Calculated properties

We ran evGW0@r2SCAN on orthorhombic PtSnSe4 [Imma] and found that its calculated band-gap energy is 1.1 eV.

When orthorhombic GaAlPBi [Pmm2] is calculated with HSE, the calculated band-gap energy is 0.4 eV.

We ran r²SCAN on NbIrSi [F-43m] (remark: doubtful) and found that its orientationally averaged effective hole mass (harmonic average) is 0.672 m_e.

When tetragonal ZnCuIr2 [P4mm] is calculated with GGA-PBEsol, the DOS within ~0.2 eV of EF is 0.711 states/eV per atom, the average Fermi velocity is 3.627 10⁵ m/s, the arithmetic mean of the Voigt and Reuss shear moduli is 100.7 GPa, the Hill-averaged Young's modulus is 262.0 GPa, the elastic stiffness coefficient c11 is 426.2 GPa and the elastic stiffness coefficient c12 is 127.8 GPa.

We ran DFT-LDA on trigonal Al2Ga3InP6 [P3m1] and found that its orientationally averaged effective hole mass (harmonic average) is 0.336 m_e.

We ran SevenNet-l3i5 (machine-learned potential) on rhombohedral ordered Hg0.4Zn0.6S [R3m] (uniaxial strain ε = +1% along [11-20]) (remark: without LO-TO splitting) and found that its highest phonon wavenumber at q = 0 (without LO–TO splitting) is 313 1/cm.

When LaHBrI [R3m] (at 2 GPa) is calculated with HSE06+D3, the relative volume change is -8.466 %.

When chalcopyrite zinc tin nitride (uniaxial strain ε = -1% along [001]) is calculated with GGA-PBEsol, the atomic volume is 13 Å^3/atom.

We ran r2SCAN+rVV10 on cubic TaLaBa2O6 [Fm-3m] and found that its E_form is -3.4 eV/atom.

We ran r2SCAN+D4 on rhombohedral InRbO2 [R-3m] (remark: without LO-TO splitting) and found that its highest phonon wavenumber at q = 0 (without LO–TO splitting) is 485 1/cm.

When BaSi2 (P-3m1) is measured, the volume is 25.20 Å³/atom (diffraction). When tetragonal barium silicide (BaSi2) [I4_1/amd] is calculated with GGA-PBEsol, the atomic volume is 25 Å^3/atom.

We ran SevenNet-l3i5 (machine-learned potential) on TiGe2O6 [P-31m] and found that its elastic stiffness coefficient c44 is 140.7 GPa, its ν_VRH is 0.262, its isotropic aggregate VP is 8.323 km s⁻¹, its polycrystalline transverse sound velocity is 4.727 km s⁻¹ and its ΘD (elastic) is 728.6 K.

When D019 Co3W [P6_3/mmc] ((0001)-plane biaxial strain: -2%) is calculated with EAM (force field), the lowest Γ-point phonon frequency excluding acoustic modes (imaginary reported as negative) is -85.63 1/cm.

When hexagonal ordered Ba0.25Ca0.75Se [P6_3/mmc] is calculated with HSE, the E_form is -2.2 eV/atom.

When Ti3Pd2Zn [P4mm] is calculated with r²SCAN, the atomic volume is 15 Å^3/atom.

We ran PET-OMat-S (machine-learned potential) on tetragonal SnCdCuAgSe4 [I-4] and found that its atomic volume is 27 Å^3/atom.

We ran MACE-MPA-0 (machine-learned potential) on cubic Pd2Mg [Fd-3m] and found that its arithmetic mean of the Voigt and Reuss shear moduli is 38.73 GPa, its Hill-averaged Young's modulus is 103.8 GPa, its elastic stiffness coefficient c11 is 140.5 GPa, its elastic stiffness coefficient c12 is 91.99 GPa, its elastic stiffness coefficient c44 is 53.02 GPa and its ν_VRH is 0.340.

As measured, unstrained AgC2N3 (Pnma) has a volume of 14.53 Å³/atom (diffraction). We ran GGA-PBEsol on orthorhombic silver(I) dicyanamide (AgC2N3) [Pnma] ((001)-plane biaxial strain: +1%) and found that its atomic volume is 15 Å^3/atom.

We ran rigid-ion Morse (force field) on MgSc2GeO6 [P-3m1] (-1.6% biaxial strain in the (0001) plane) and found that its lowest Γ-point phonon frequency excluding acoustic modes (imaginary reported as negative) is -65.53 1/cm.

We ran SevenNet-0 (machine-learned potential) on hexagonal Al2GaLa2Ge [P-6m2] ((0001)-plane biaxial strain: +1%) (remark: without LO-TO splitting) and found that its highest phonon wavenumber at q = 0 (without LO–TO splitting) is 284 1/cm.

We ran PET-OMat-S (machine-learned potential) on monoclinic CuSbTe [C2/c] and found that its atomic volume is 25 Å^3/atom.

We ran GGA-PBEsol on Cu3SbS4 [P-43m] (+2.4% uniaxial strain along [111], other dimensions held) and found that its DOS within ~0.2 eV of EF is 0.320 states/eV per atom, its strain energy is 4.234 meV per atom and its uniaxial tensile stress (negative in compression) is 2.891 GPa.

In experiments on GaFe3 (Pm-3m) at ambient pressure, the volume is 12.67 Å³/atom (diffraction). When D03 GaFe3 (at 2 GPa) is calculated with r²SCAN, the atomic volume is 12 Å^3/atom.

We ran SG4 on tetragonal MgHg2CdTe4 [I-4] and found that its calculated minimum vertical band gap is 0.416 eV.

We ran Stillinger-Weber (force field) on orthorhombic ordered ZnS0.4Se0.6 [Imm2] and found that its atomic volume is 22 Å^3/atom.

When tetragonal GaMn2Ge [I4mm] is calculated with r²SCAN, the atomic volume is 16 Å^3/atom.

When tetragonal Ru2ScSi2 [I4/mmm] is calculated with r2SCAN+rVV10, the atomic volume is 16 Å^3/atom.

We ran GGA-PBEsol on Cs2K2CdP2 [R-3m] and found that its elastic stiffness coefficient c13 is 9.51 GPa, its elastic stiffness coefficient c33 is 36.31 GPa, its elastic stiffness coefficient c44 is 4.74 GPa, its ν_VRH is 0.312, its isotropic aggregate VP is 2.830 km s⁻¹ and its polycrystalline transverse sound velocity is 1.478 km s⁻¹.

We ran HSE on rhombohedral NbRbCl6 [R-3] (at 8 GPa) and found that its calculated minimum vertical band gap is 3.222 eV.

When triclinic AlTlHgSeTe3 [P1] is calculated with GGA-PBEsol, the bulk modulus is 28 GPa.

When trigonal Si3C [P31m] is calculated with PET-OMAD-S (machine-learned potential), the E_form is 0.1 eV/atom.

We ran GGA-PBEsol on orthorhombic PtMo5 [Cmmm] and found that its bulk modulus is 281 GPa.